{"compound": "ZrNBr", "system": "sheet, +2% biaxial strain in its plane", "method": "RPBE", "E_vac − E_VBM [eV]": 6.40}
{"compound": "TaMoS4", "space_group": "P-6m2", "system": "strained +0.75% in shear between [1-100] and [11-20]", "method": "PBE+D3(BJ)", "density of electronic states g(E) within roughly 0.2 eV on either side of the Fermi level [states/eV per atom]": 0.386, "E_strain [meV/atom]": 0.266, "shear stress [GPa]": 0.581}
{"compound": "NaSbBr4", "system": "free-standing 2D crystal, in the AgSbBr4 lattice", "method": "DFT (LDA)", "E_vac − E_CBM [eV]": 4.88}
{"compound": "MgHf2Nb", "space_group": "Pmm2", "method": "PET-OMAD-S (machine-learned potential)", "remark": "without LO-TO splitting", "highest phonon wavenumber at q = 0 (without LO–TO splitting) [cm^-1]": 277}
{"compound": "HgGaSn2O6", "space_group": "R3", "method": "SevenNet-0 (machine-learned potential)", "remark": "without LO-TO splitting", "highest phonon wavenumber at q = 0 (without LO–TO splitting) [cm^-1]": 594}
{"compound": "ScGeBi3S7", "space_group": "P3m1", "method": "r2SCAN+rVV10", "effective mass of electrons [mₑ]": 0.25}
{"compound": "Ge2SbGaTe5", "space_group": "P3m1", "method": "rev-vdW-DF2", "a [angstrom]": 4.195, "unit cell dimension c [angstrom]": 16.77, "density ρ [g/cm³]": 6.334, "average nearest-neighbour interatomic distance [angstrom]": 2.928, "distance from antimony to the closest atom in its first coordination shell [angstrom]": 3.003, "maximum distance from Sb to its first-shell neighbors [angstrom]": 3.186}
{"compound": "Li2AuSn", "space_group": "F-43m", "system": "(111)-plane biaxial strain: -2.4%", "measured": "unstrained Li2AuSn (F-43m): a = 6.438 Å (diffraction)", "method": "DFT (r2SCAN)", "a [angstrom]": 6.400, "density ρ [g/cm³]": 8.358, "average nearest-neighbour interatomic distance [angstrom]": 2.740, "distance from gold to the closest atom in its first coordination shell [angstrom]": 2.734, "maximum distance from Au to its first-shell neighbors [angstrom]": 2.882, "perpendicular strain ε_⊥ along the (111) normal [%]": 1.274}
{"compound": "ZrTi2PtSi4", "space_group": "Pm", "system": "-1.5% equibiaxial strain in (001), other strain components zero", "method": "DFT (PBEsol)", "density of electronic states g(E) within roughly 0.2 eV on either side of the Fermi level [states/eV per atom]": 0.574, "E_strain [meV/atom]": 8.251, "⟨σ_∥⟩ (tension positive) [GPa]": -5.765}
{"compound": "Zn3Sb2", "space_group": "Pn-3m", "method": "PET-OMat-S (machine-learned potential)", "V/N [Å³/atom]": 26.3}
{"compound": "AlBN2", "space_group": "P-3m1", "system": "at 1 GPa", "method": "DFT (LDA)", "calculated E_g (direct) [eV]": 1.939}
{"compound": "Hf4CP4", "space_group": "I4/mmm", "system": "(001)-plane biaxial strain: -3.6%", "method": "DFT (PBEsol)", "a [angstrom]": 4.390, "unit cell dimension c [angstrom]": 21.13, "density ρ [g/cm³]": 6.931, "average nearest-neighbour interatomic distance [angstrom]": 2.398, "distance from hafnium to the closest atom in its first coordination shell [angstrom]": 2.195, "maximum distance from Hf to its first-shell neighbors [angstrom]": 2.520}
{"compound": "rock-salt TiC", "system": "(001)-plane biaxial strain: -0.75%", "method": "MEAM (force field)", "remark": "without LO-TO splitting", "highest phonon wavenumber at q = 0 (without LO–TO splitting) [cm^-1]": 700}
{"compound": "CuSn3O4", "space_group": "P4mm", "system": "(100)-plane biaxial strain: +4.5%", "method": "rev-vdW-DF2", "V/N [Å³/atom]": 17.7}
{"compound": "HfTaNbN3", "space_group": "I4mm", "system": "in the HfTaNbC3 lattice", "method": "DFT (PBEsol)", "c-axis resistivity–mean free path product [10⁻¹⁶ Ω m²]": 17.29}
{"compound": "Pb2SrP2O8", "space_group": "R-3m", "system": "in the Ba2SrP2O8 lattice", "method": "DFT (PBEsol)", "remark": "doubtful", "directionally averaged hole effective mass (harmonic mean) [mₑ]": 2.917}
{"compound": "TiGe3O8", "space_group": "Immm", "method": "MS2", "directionally averaged hole effective mass (harmonic mean) [mₑ]": 1.479}
{"compound": "Pb3Si", "space_group": "R3m", "method": "RPBE", "calculated E_gap [eV]": 0.00}
{"compound": "K4CdP2", "space_group": "R-3m", "system": "uniaxial ε_[0001] = +3%, ε_⊥ = 0", "method": "DFT (PBEsol)", "calculated E_gap [eV]": 0.92}
{"compound": "ZnRh2O4", "space_group": "Fd-3m", "measured": "volume 11.12 Å³/atom (diffraction)", "method": "PET-OMat-S+D3(BJ) (machine-learned potential)", "V/N [Å³/atom]": 11.2}
{"compound": "CrWN2", "space_group": "P-3m1", "method": "DFT (PBE)", "remark": "doubtful", "density ρ [g/cm³]": 11.79, "average nearest-neighbour interatomic distance [angstrom]": 2.094, "a [angstrom]": 2.800, "unit cell dimension c [angstrom]": 21.90}
{"compound": "Y2MnSe4", "space_group": "Fd-3m", "method": "DFT (PBE)", "wavenumber of the lowest-lying optical phonon at the Brillouin zone centre (negative if imaginary) [cm^-1]": 46.02}
{"compound": "CdCuZnTe3", "space_group": "Imm2", "system": "+0.5% uniaxial strain along [010]", "method": "DFT (PBEsol)", "V/N [Å³/atom]": 28.6}
{"compound": "CrNi3", "space_group": "R-3m", "method": "DFT (PBE)", "density of electronic states g(E) within roughly 0.2 eV on either side of the Fermi level [states/eV per atom]": 1.531, "average v_F [10⁵ m/s]": 2.394, "spin polarization near the Fermi level [%]": -24.66, "largest local magnetic moment (spin contribution) [μB]": 0.380}
{"compound": "Cr3AlB4", "space_group": "Pmmm", "system": "-1.5% uniaxial deformation along [010]", "method": "DFT (PBE)", "density of electronic states g(E) within roughly 0.2 eV on either side of the Fermi level [states/eV per atom]": 0.465}
{"compound": "rock-salt NbC", "measured": "zone-centre TO phonon 17 THz (zone-centre optical mode, TO and LO not distinguished)", "method": "MACE-MPA-0 (machine-learned potential)", "remark": "without LO-TO splitting", "highest phonon wavenumber at q = 0 (without LO–TO splitting) [cm^-1]": 429}
{"compound": "LaYO3", "space_group": "P-3m1", "system": "+3.6% biaxial strain in the (0001) plane", "method": "DFT (r2SCAN)", "V/N [Å³/atom]": 15.3}
{"compound": "Sn5ZnO6", "space_group": "Pmm2", "system": "-1% uniaxial deformation along [010]", "method": "r2SCAN+D3(BJ)", "maximum distance from Zn to its first-shell neighbors [angstrom]": 2.013, "mean transverse strain ε_trans [%]": 0.494}
{"compound": "BN", "space_group": "P-6m2", "measured": "BN (hexagonal (h-BN), P63/mmc): smallest direct gap 6.4 eV (film, 300 K, photocurrent spectroscopy)", "method": "DFT (PBE)", "calculated E_g (direct) [eV]": 4.439}
{"compound": "MgMnF4", "space_group": "Cmmm", "method": "LDA (VWN)", "magnetization M [μB per atom]": 0.83}
{"compound": "ordered Ge0.25Si0.75O2", "space_group": "C2", "system": "+2% equibiaxial strain in (100), other strain components zero", "method": "DFT (LDA)", "average nearest-neighbour interatomic distance [angstrom]": 1.623, "distance from silicon to the closest atom in its first coordination shell [angstrom]": 1.609, "maximum distance from Si to its first-shell neighbors [angstrom]": 1.619}
{"compound": "Sb2Te3", "system": "sheet, +0.8% uniaxial strain along a shortest lattice vector", "method": "DFT (LDA)", "E_vac − E_VBM [eV]": 5.12}